Calculations on WTa2N3 (tungsten tantalum nitride) (space group P-6m2, hexagonal) with GGA-PBE yield an average DOS within approximately ±0.2 eV of the Fermi level of 0.368 states/eV per atom. With PET-MAD-S 1.6+D3(BJ) (machine-learned potential), we obtain for YInN2 (yttrium indium nitride) (space group P3m1, trigonal) a V/N of 13.4 A^3/atom. Calculations on MgZn2O3 (magnesium zinc oxide) (space group Cmc21, orthorhombic) (Cmc21 ordering, 44% unlike pairs) with GGA-PBE yield a relative energy vs. the Cmc21 ordering with 33% heteroatomic pairs of -1.437 meV per atom. Calculations on tetragonal BTO (space group P4mm, tetragonal) with BLYP (remark: doubtful: it relaxed to a cell whose proportions differ from the given one's by over 8%) yield a calculated Eg (direct) of 2.456 eV. Experiment gives BaTiO3 (P4mm) a smallest direct gap of 3.05 eV (298 K, optical absorption). With GGA-PBE, we obtain for ordered ScIn0.5Ga0.5S3 (space group R3, rhombohedral) a CBM effective mass of 0.55 m_0. Calculations on intermetallic MnNi3 (space group Pm-3m, cubic) ((110)-plane biaxial strain: -1.6%) with DFT-LDA yield a mass density of 9.473 g/cm^3, a mean distance to the closest neighbouring atom of 2.405 angstrom, a minimum distance from Ni to its nearest neighbors of 2.405 angstrom, a longest Ni–X distance (X = first-shell neighbor) of 2.476 angstrom and an out-of-plane strain ε⊥ for the (110) orientation of 1.294 %. Calculations on WMoN2 (space group Imm2) (-0.8% biaxial strain in the (010) plane) with PET-OMAD-S (machine-learned potential) yield a V/N of 9.8 A^3/atom. With GGA-PBE, we obtain for ordered Cd0.25Zn0.75S (space group Cm, monoclinic) (at 12 gigapascals) a calculated bandgap energy of 2.12 eV. As measured, Cd0.25Zn0.75S (alloy, P63mc) has a band gap of 3.2 eV (film, optical absorption). With MACE-MPA-0 (machine-learned potential), we obtain for monoclinic hafnia a V/N of 11.8 A^3/atom. In experiments on HfO2 (P21/c), the volume is 11.53 Å³/atom (diffraction). Calculations on intermetallic Co2Ag3 (space group R-3m, rhombohedral) with GGA-PBE yield an enthalpy of formation of 0.38 eV per atom. With B3LYP, we obtain for Si5Ge3 (space group P-43m) (-3% biaxial strain in the (110) plane, other dimensions held) a calculated bandgap energy of 1.30 eV. Calculations on Ba2ZrTe4 (barium zirconium telluride) (space group I4/mmm, tetragonal) (-2.4% biaxial strain in (001), no Poisson relaxation) with GGA-PBEsol yield an elastic strain energy of 14.87 meV per atom and an average in-plane stress (tensile positive) of -2.716 GPa. Calculations on LaYLu2O6 (lanthanum yttrium lutetium oxide) (space group Pm, monoclinic) with revPBE yield an orientationally averaged effective hole mass (harmonic average) of 1.110 m_0. With SevenNet-l3i5 (machine-learned potential), we obtain for LaLuF6 (lanthanum lutetium fluoride) (space group P2/m, monoclinic) (under uniaxial strain of +0.8% in the [010] direction) a V/N of 16.0 A^3/atom. With GGA-PBEsol, we obtain for Ti5Al2C3 MAX phase (under uniaxial strain of -1% in the [1-100] direction) an a of 3.025 angstrom, a cell length c of 48.28 angstrom, a mass density of 4.262 g/cm^3, a mean distance to the closest neighbouring atom of 2.234 angstrom, a minimum distance from C to its nearest neighbors of 2.048 angstrom and a longest C–X distance (X = first-shell neighbor) of 2.175 angstrom. Measurements on unstrained Ti5Al2C3 (R-3m) find a = 3.064, c = 48.23 Å (powder, X-ray diffraction). Calculations on CuAlO2 (space group P4/mmm) (at 12 GPa) with GGA-PBE yield a mass density of 5.129 g/cm^3, a mean distance to the closest neighbouring atom of 1.934 angstrom and an Al-site bond length averaged over the 8 nearest neighbours of 2.378 angstrom. Experiment gives CuAlO2 (delafossite, R-3m) at ambient pressure a density of 5.06 g/cm³. With GGA-PBE, we obtain for full-Heusler MnCo2Si an average DOS within approximately ±0.2 eV of the Fermi level of 0.316 states/eV per atom, a Fermi velocity averaged over the Fermi surface of 4.999 10⁵ m/s, a spin polarization P close to the Fermi level of 99.86 % and a maximum site-projected spin moment of 2.902 μB. Experiment gives it an ordered moment of 3.57 μB (Heusler, for Mn). Calculations on ordered Hf0.25Zr0.75O2 (space group I-42m, tetragonal) with HSE06@PBE yield a calculated bandgap energy of 6.19 eV. With MACE-MPA-0 (machine-learned potential), we obtain for SiSn (space group R3m) (-2.25% uniaxial strain along [11-20], other dimensions held) an elastic strain energy of 4.098 meV per atom and a uniaxial normal stress (compression negative) of -2.160 GPa. With GFN1-xTB (tight binding), we obtain for In3PAs2 (space group Imm2, orthorhombic) a V/N of 27.5 A^3/atom. With MACE-MPA-0+D3(BJ) (machine-learned potential), we obtain for ordered In0.5Ga0.5AlO3 (space group R3, rhombohedral) a V/N of 9.8 A^3/atom. Calculations on LiAgGa2S4 (space group I-42m) with GGA-PBEsol yield a frequency of the lowest Γ-point optical mode (negative values denote imaginary frequencies) of 60.01 cm^-1. Calculations on Li2TaNbO6 (space group R3) (at 10 GPa) with revPBE yield an orientationally averaged effective hole mass (harmonic average) of 1.678 m_0. With GGA-PBEsol, we obtain for WS2 (tungsten disulphide) (space group I-42d, tetragonal) a calculated bandgap energy of 0.00 eV. When WS2 (P63/mmc) is measured, the band gap is 1.35 eV (indirect, bulk).